DFT results

crystal	symmetry	system	functional	remark	result	expt.
TiO (titanium monoxide)	P-62m	-	r²SCAN+DMFT at 600 K with no U on the anions, paramagnetic, from the conductivity under 0.5 eV	-	ħω_p (DMFT, σ(ω) integrated from 0 to 0.5 eV) 1.79 eV	-
alpha-CuVO3	R-3	(01-12) surface	r2SCAN	-	E_surf 0.48 J/m^2	-
tetragonal yttrium oxyfluoride	-	-	HSE06	-	theoretical minimum direct energy gap 6.89 eV	YOF (R-3m): band gap = 7.2 eV (powder)
L11 NiCu	R-3m	-	r2SCAN	the magnetic order is undecided	net magnetic moment μ 0.00 Bohr magnetons per atom	-